Computed values

* CsNO3 in Pmmn, +1% biaxial strain in the (100) plane: PET-MAD-S 1.6 (machine-learned potential) average volume per atom 17.8 Å^3/atom; vs experiment: unstrained CsNO3 (P31): volume = 18.00 Å³/atom (diffraction)
* Mg₂PbSiSb₄ in I4̄: PET-OMat-S (machine-learned potential) average volume per atom 34.1 Å^3/atom
* Ta2Ru3VN6 in P-6m2: r2SCAN average volume per atom 10.3 Å^3/atom
* ordered AlAs₀.₂₅Sb₀.₇₅ in Pmm2: rMS-RPBEl average volume per atom 28.4 Å^3/atom
* ordered AgAlSe₀.₅S₁.₅ in C2: r2SCAN average volume per atom 22.0 Å^3/atom
* Cd₃GeI₈ in R3̄m, +1% biaxial strain parallel to (0001): vdW-DF-cx average volume per atom 35.8 Å^3/atom
* BaSe₂ in I4/mmm: PET-MAD-S 1.6 (machine-learned potential) average volume per atom 33.2 Å^3/atom; vs experiment: BaSe2 (C2/c): volume = 33.10 Å³/atom (diffraction)
* ScInO₃ in Pmn2₁: vdW-DF2 average volume per atom 12.6 Å^3/atom
* ordered Ga₀.₂Al₀.₈N in Imm2: r2SCAN average volume per atom 10.6 Å^3/atom
* CaSb₂SnO₆ in R3: TM average volume per atom 15.8 Å^3/atom
* SrMg4Sc in F-43m, +2.4% uniaxial strain along [110]: r2SCAN average volume per atom 27.3 Å^3/atom
* Ni2GaAl in P4/mmm: LDA average volume per atom 11.4 Å^3/atom
* V₆Mo₃TiCr₂ in Immm: HSE03 average volume per atom 13.5 Å^3/atom
* LaNbO₄ in P2/c: PET-OMAD-S (machine-learned potential) average volume per atom 14.0 Å^3/atom; vs experiment: LaNbO4 (C2/c): volume = 13.95 Å³/atom (diffraction)
* YBr₂Cl in P1: HSE06+D3(BJ) average volume per atom 31.9 Å^3/atom
* Sc₆Co₄NiPd in I4/mmm: r2SCAN+rVV10 average volume per atom 15.8 Å^3/atom